First-principles data

When Bi1 La1 O6 Zr1 (P312, #149) is calculated with MACE-MPA-0 (machine-learned potential), the shear modulus (Hill average) is 43.81 GPa, the Young's modulus (Hill average) is 116.6 GPa, the elastic constant C11 is 205.2 GPa, the elastic constant C12 is 109.8 GPa, the elastic constant C13 is 84.83 GPa and the elastic constant C33 is 119.4 GPa.

When C2H3AgClN (P2_1/m, #11) (at 3 GPa) is calculated with r2SCAN+D3(BJ), the lattice constant a is 3.561 Å, the lattice constant b is 5.818 Å, the lattice constant c is 8.958 Å, the density is 3.323 g/cm³, the mean distance to the nearest neighbour is 1.382 Å and the shortest distance from Cl to its first shell of neighbours is 2.373 Å.

When Al2 As1 In2 N2 P1 (Pmm2, #25) is calculated with DFT-HSE06, the volume is 17.7 Å³/atom.

When In1 N2 Ti4 Zn1 (P-6m2, #187) (-1% uniaxial strain along [1-100]) is calculated with DFT-HSE06, the density of states within about 0.2 eV of the Fermi level is 0.338 states/eV per atom, the energy relative to the unstrained cell is 1.262 meV/atom and the uniaxial stress, positive in tension is -2.672 GPa.

We ran DFT-PBEsol on Mo1 Nb1 Si2 Y2 (P-4m2, #115) and found that its lowest optical phonon at the zone centre (negative if imaginary) is 133.1 cm⁻¹.

We ran DFT-PBEsol on In1 Ni2 (Fd-3m, #227) and found that its density of states within about 0.2 eV of the Fermi level is 1.296 states/eV per atom.

We ran DFT-HSE06 on SrPdAgGe2 (F222) and found that its volume is 20.7 Å³/atom.

When Ba1 Cu2 N1 Si2 (I4/mmm, #139) is calculated with MACE-MPA-0 (machine-learned potential), the elastic constant C44 is 43.03 GPa, the Poisson's ratio (Hill average) is 0.279, the longitudinal speed of sound in a polycrystal is 5.021 km/s, the transverse speed of sound in a polycrystal is 2.780 km/s and the elastic Debye temperature is 357.9 K.

We ran DFT-PBEsol on Pt3CdO6 (Cmmm) and found that its volume is 11.6 Å³/atom.

We ran DFT-PBEsol on Ga2Si2O7 (Fd-3m) (on the lattice of In2Si2O7) (remark: without LO-TO splitting) and found that its highest zone-center phonon is 807 cm-1.

When Ca1 Ge2 Mn1 Ni1 (I-4m2, #119) is calculated with LAK, the calculated band gap is 0.00 eV.

When NbRuB (P-62m) is calculated with DFT-PBEsol, the calculated band gap is 0.00 eV. Experiment gives NbRuB (Pmma) a band gap of 0 eV (a metal, no gap).

When Be3ZnSeTe3 (R3m) is calculated with TM, the formation energy is -0.38 eV/atom.

We ran DFT-r2SCAN on ordered Bi2AsSe1.5S0.5 (Cm, #8) and found that its volume is 28.3 Å³/atom.

We ran r2SCAN+D4 on ordered In0.8Al0.2P0.2As0.8 (Imm2, #44) (remark: doubtful) and found that its static dielectric constant is 13.5.

When Au2GeSe3 (Imm2) is calculated with r2SCAN+SOC, the volume is 25.2 Å³/atom.

We ran PET-OMat-S (machine-learned potential) on HfPd (P4/nmm) (remark: without LO-TO splitting) and found that its highest zone-center phonon is 146 cm-1.

When ordered In1.5Al0.5NSb (Pmm2, #25) is calculated with DFT-PBEsol, the formation energy is 0.09 eV/atom.

We ran DFT (LDA) on Al4 In2 N5 P1 (P3m1, #156) and found that its formation energy is -0.90 eV/atom.

We ran DFT-PBEsol on W2Ru5Al (Amm2) and found that its lowest optical phonon at the zone centre (negative if imaginary) is 83.68 cm⁻¹, its electron-phonon coupling constant λ is 0.524 and its electrons' mean free path at 300 K is 3.068 nm.

We ran LAK on VAlC2 (P3m1) and found that its volume is 11.1 Å³/atom.

We ran MACE-MPA-0+D3(BJ) (machine-learned potential) on Hf1 I2 Se2 (C2/m, #12) and found that its volume is 30.7 Å³/atom.

When cristobalite-like BPO4 is calculated with DFT (LDA), the volume is 10.2 Å³/atom. As measured, it has a volume of 10.38 Å³/atom (diffraction).

When TiPtSTe3 (Pm) is calculated with OFR2, the density of states within about 0.2 eV of the Fermi level is 0.172 states/eV per atom.